Computed values

Calculations on ZrRu2N3 [I4/mmm] with GGA-PBE (remark: doubtful) yield a density of states within about 0.2 eV of the Fermi level of 0.552 states/eV per atom and a spin polarisation near the Fermi level of -12.83 %.
Calculations on NbAg [P4/mmm] (-1.5% biaxial strain in the (001) plane) with optB88-vdW yield a density of states within about 0.2 eV of the Fermi level of 0.856 states/eV per atom and a mean Fermi velocity of 5.784 10⁵ m/s.
Calculations on La2ScAlO6 [I4/m] with rSCAN yield a calculated band gap of 3.94 eV.
With GGA-PBEsol, we obtain for Ca6BiPbN2 [Fm-3m] a lowest optical phonon at the zone centre (negative if imaginary) of 70.13 cm⁻¹.
Calculations on h-BN [P63/mmc] (+3% uniaxial strain along [1-100]) with LDA yield a calculated band gap of 3.26 eV. Experiment gives unstrained BN (hexagonal, P63/mmc) a band gap of 6.4 eV (approximate).
Calculations on TiSi2C2Sn [P3m1] (at 4 GPa) with GGA-PBEsol yield a change in volume of -2.623 %.
Calculations on LuB6 [Pm-3m] with revTPSS yield a volume of 9.2 Å³/atom.
With TPSS, we obtain for ordered PbHf0.5Ti0.5O3 [P4/mmm] (pressurized to 2 GPa) a calculated smallest direct gap of 1.711 eV.
With GGA-PBEsol, we obtain for W3Ta3PtAg [Pmmm] (biaxially strained by -1.5% in the (001) plane) a volume of 16.1 Å³/atom.
Calculations on YInSc2Al2N6 [C2] (+0.8% axial strain in the [010] direction) with GGA-PBE yield a calculated smallest direct gap of 1.988 eV.
Calculations on B1 SrO with HSE06@PBE yield a calculated smallest direct gap of 5.080 eV. Experiment gives it a smallest direct gap of 5.79 eV (NaCl structure, 2 K, at X).
Calculations on hexagonal NiS (+2% axial strain along [1-100] at fixed cross-section) with GGA-PBEsol yield a mean distance to the nearest neighbour of 2.348 Å, a shortest distance from S to its first shell of neighbours of 2.348 Å and a longest distance from S to its first shell of neighbours of 2.374 Å.
With LDA, we obtain for β1-ZnPd (lattice fixed to that of FePd) a density of states within about 0.2 eV of the Fermi level of 0.260 states/eV per atom and a mean Fermi velocity of 10.34 10⁵ m/s.
Calculations on Mg2CdSn5Se8 [Pm] (+1.6% biaxial strain in the (001) plane) with rev-vdW-DF2 yield an energy relative to the unstrained cell of 1.786 meV/atom and a mean in-plane stress, positive in tension of 0.670 GPa.
Calculations on Al3PAsSb [P3m1] with HSE06 yield a calculated smallest direct gap of 1.430 eV.
With GGA-PBEsol, we obtain for ordered HgS0.6Se0.2Te0.2 [Imm2] a formation energy of -0.16 eV/atom.
Calculations on TaTi2IrO8 [Pmmm] with PET-OMat-S (machine-learned potential) yield a bulk modulus of 229 GPa.
Calculations on KLiTa2O6 [R32] with GGA-PBEsol yield a volume of 12.0 Å³/atom.
Calculations on BeZn3Hg3S7 [R3m] with LDA yield a formation energy of -0.59 eV/atom.
With GGA-PBE, we obtain for Dy4CoCd [F-43m] a volume of 25.1 Å³/atom.
With GGA-PBEsol, we obtain for CoNiC2O6 [R-3] (remark: doubtful: it includes the strain energy of another functional's geometry) a formation energy of -1.13 eV/atom.
Calculations on cubic La2O3 [Ia-3] with GGA-PBE (remark: doubtful) yield a hole mass (harmonic mean over directions) of 1.774 m_e.
With GGA-PBE, we obtain for BeMg3O4 [Cm] a formation energy of -2.58 eV/atom.
With GGA-PBEsol, we obtain for NbMnB4 [Pmmm] (-3% uniaxial strain along [010]) a density of states within about 0.4 eV of the Fermi level of 0.371 states/eV per atom, a largest spin moment on one atom of 1.810 μB, an energy relative to the unstrained cell of 9.642 meV/atom and a uniaxial stress, positive in tension of -12.31 GPa.
With Tersoff (force field), we obtain for α-cristobalite SiO2 (-1% axial strain in the [001] direction) an energy relative to the unstrained cell of 0.221 meV/atom and a uniaxial stress, positive in tension of -0.462 GPa.
With SevenNet-l3i5 (machine-learned potential), we obtain for Sr2HfRuO6 [I4/m] (+2.4% axial strain in the [110] direction) a volume of 13.4 Å³/atom.
Calculations on Ca2InTaO6 [I4/m] with LAK (remark: doubtful: it includes the strain energy of another functional's geometry) yield a formation energy of -3.00 eV/atom.
Calculations on orthorhombic PdSi with GGA-PBE yield a density of states within about 0.2 eV of the Fermi level of 0.277 states/eV per atom.
Calculations on ordered In0.5Ga0.5P [P3m1] (shear strain of +3.6% between the [1-100] and [11-20] directions) with PET-OMat-S (machine-learned potential) yield an energy relative to the unstrained cell of 3.217 meV/atom and a shear stress of 1.261 GPa.
With GW (G₀W₀@PBEsol), we obtain for ordered PbS0.5Se0.5 [R-3m] (biaxially strained by +1.5% in the (0001) plane) a calculated band gap of 0.70 eV. In experiments on unstrained PbS0.5Se0.5 (alloy, Fm-3m), the band gap is 0.33 eV (300 K).
Calculations on Ti4C2Ge [R3m] with LDA yield a volume of 14.1 Å³/atom.
Calculations on Mg4GeSiO8 [I-4] with r²SCAN yield a mean electron effective mass of 0.39 m_e.